DFT results

Formula & Space group & Case & expt. & Method & Result \\
\hline
ZrVSi & P4/nmm, #129 & - & - & r2SCAN & heat of formation -0.81 eV/atom \\
KBS2O8 & P1 & - & - & r2SCAN & crystallographic density D$_{x}$ 2.63 g/cc \\
Ag3AuTe2 & P-1 & - & Ag3AuTe2 (petzite, I4132): density 9.214 g/cm³ (298 K, X-ray density) & r2SCAN+rVV10 & crystallographic density D$_{x}$ 9.13 g/cc; formation energy with respect to competing phases 30 meV/atom; cohesive energy 3.10 eV/atom \\
RbLaNb2O7 & P4/mmm & - & - & HSE06 & calculated direct band gap 3.34 eV \\
scheelite-type SrZnF$_{4}$ & - & - & - & r2SCAN+rVV10 & shear modulus μ 17 GPa; modulus of elasticity 47 GPa \\
Ce2NTe & R-3m & - & - & r2SCAN & atomic volume 23.7 A^3/atom \\
B$_{2}$Se$_{3}$Cl$_{3}$ & P6/m, #175 & - & - & HSE06 & calculated band-gap energy 2.46 eV \\
AsSeI & C2/m & - & - & diffusion Monte Carlo on cohesion (with LDA's fixed nodes, against r2SCAN+rVV10) & diffusion Monte Carlo correction to the cohesive energy -0.26 eV/atom \\
TiW4C5 & R-3m & no spin & - & r2SCAN & bulk modulus B 374 GPa \\
Ta2O3I4 & I4132 & - & - & r2SCAN & crystallographic density D$_{x}$ 4.96 g/cc; formation energy with respect to competing phases 64 meV/atom; cohesive energy 4.96 eV/atom \\
Fe(OH)$_{3}$ & R3c, #161 & - & Fe(OH)3 (phase not stated): density 3.12 g/cm³, cohesive energy 2639.8 kJ/mol, or 3.9085 eV per atom (standard enthalpy of atomisation at 298 K) & r2SCAN+rVV10 & crystallographic density D$_{x}$ 3.31 g/cc; formation energy with respect to competing phases 38 meV/atom; cohesive energy 4.19 eV/atom \\
Sr$_{2}$ZnN$_{2}$ & I4/mmm, #139 & - & volume 19.24 Å³/atom (diffraction) & HSE06 & atomic volume 19.0 A^3/atom \\